Simulation summary

Crystal & Symmetry & Case & Theory & Remark & Result & measured \\
\hline
WSeTe & - & 2D sheet, under an in-plane biaxial strain of +1.2% & Stillinger-Weber (force field) & - & energy relative to the unstrained structure 3.776 meV per atom; avg. in-plane σ$_{2D}$ (tension > 0) 1.453 N/m & - \\
Ca2ZrTiO6 & P4/mmm & - & WC & doubtful: it includes the strain energy of another functional's geometry & enthalpy of formation -3.2 eV per atom & - \\
RbBr$_2$Cl & No. 123 & - & GGA-PBE & - & enthalpy of formation -1.1 eV per atom & - \\
cobalt monoboride (CoB) & No. 63 & +1.2% uniaxial strain parallel to [100] & GGA-PBE & - & lowest optical phonon frequency at Γ (imaginary shown as negative) 184.8 cm^-1 & - \\
W$_2$MoGeSi$_5$ & No. 8 & - & LDA & doubtful: it includes the strain energy of another functional's geometry & enthalpy of formation -0.4 eV per atom & - \\
Co$_5$Pd$_2$ & No. 12 & - & MACE-MPA-0 (machine-learned potential) & - & G$_{VRH}$ 79.45 GPa; VRH Young's modulus 208.3 GPa; polycrystalline Poisson's ratio ν (Hill average) 0.311; polycrystalline P-wave velocity 5.454 km s⁻¹; polycrystalline transverse sound velocity 2.855 km s⁻¹; Debye temperature from elastic wave velocities 411.3 K & - \\
Zr3CN & R3c & -1% biaxial strain in the (10-10) plane & GGA-PBE & - & V/N 15 Å³ per atom & - \\
titanium orthosilicate (TiSiO$_4$) & No. 216 & - & GGA-PBEsol & - & lowest optical phonon frequency at Γ (imaginary shown as negative) 18.85 cm^-1; ⟨ε$_∞$⟩ 2.597; directionally averaged long-wavelength refractive index 1.612; Δn (n$_e$ − n$_o$) 0.000 & - \\
HfWC$_2$ & No. 166 & under uniaxial strain of +2% in the [1-100] direction, other dimensions fixed & MACE-MPA-0 (machine-learned potential) & - & energy relative to the unstrained structure 7.719 meV per atom; σ (uniaxial, tension positive) 10.80 GPa & - \\
In3GaS6 & R3 & +1.5% biaxial strain in the (0001) plane & MACE-MPA-0 (machine-learned potential) & - & energy relative to the unstrained structure 4.464 meV per atom; mean biaxial stress (tension positive) 2.163 GPa & - \\
Dy3Ni6Al2 & Im-3m & - & GGA-PBE & - & length of lattice vector a 8.894 Å & a = 8.918 Å (diffraction) \\
Mg4SnSiO8 & F-43m & - & PBE0@PBE & - & calculated lowest direct bandgap 5.486 eV & - \\
ZrS2 & - & sheet, -1.5% uniaxial strain along a shortest lattice vector & GFN1-xTB (tight binding) & - & calculated bandgap 1.1 eV & - \\
Ba$_2$MnVO$_6$ & No. 25 & under biaxial strain of +3% in the (001) plane & GGA-PBEsol & - & length of lattice vector a 4.032 Å; b 7.951 Å; c 3.903 Å; theoretical density 6.324 g/cm^3; mean NN distance 2.056 Å; minimum first-shell coordination distance d$_{min}$ of Mn 1.940 Å & - \\
TiPdGe & No. 189 & - & AM05 & doubtful: it includes the strain energy of another functional's geometry & enthalpy of formation -0.7 eV per atom & - \\
VGe$_2$As & - & 2D sheet, under an in-plane biaxial strain of -1% & GGA-PBE & - & work function Φ 4.4 eV & - \\
Na$_2$Ge$_2$Br$_3$I$_3$ & No. 47 & 1.5 GPa & PET-OMat-S (machine-learned potential) & - & V/N 35 Å³ per atom & - \\
MgZnO$_2$ & No. 156 & under biaxial strain of +1.5% in the (11-20) plane & PBEsol+D3 & - & V/N 12 Å³ per atom & - \\
kesterite Cu2ZnSnSe4 & I-4 & - & GGA-PBEsol & - & V/N 23 Å³ per atom & Cu2ZnSnSe4 (I-42m): volume = 22.93 Å³/atom (diffraction) \\
Al3Sb2As & I-4m2 & - & PET-OMat-S (machine-learned potential) & - & enthalpy of formation -0.2 eV per atom & - \\
Sn$_5$Se$_2$Te$_3$ & No. 166 & -2.4% uniaxial strain parallel to [0001] & GGA-PBEsol & - & energy relative to the unstrained structure 2.357 meV per atom; σ (uniaxial, tension positive) -1.057 GPa & - \\
Hf4PtZn & C2/m & - & GGA-PBE & - & N(E) within ~0.2 eV of E$_F$ 0.619 states/eV per atom & - \\
MnFe7B4 & Cmm2 & +2.4% biaxial strain in the (001) plane & revTPSS & - & magnetization M 1.3 μ_B/atom & - \\
PbSnPF & Amm2 & at 4 GPa & GGA-PBEsol & - & N(E) within ~0.2 eV of E$_F$ 0.260 states/eV per atom; ⟨v$_F$⟩ 5.878 10⁵ m/s & - \\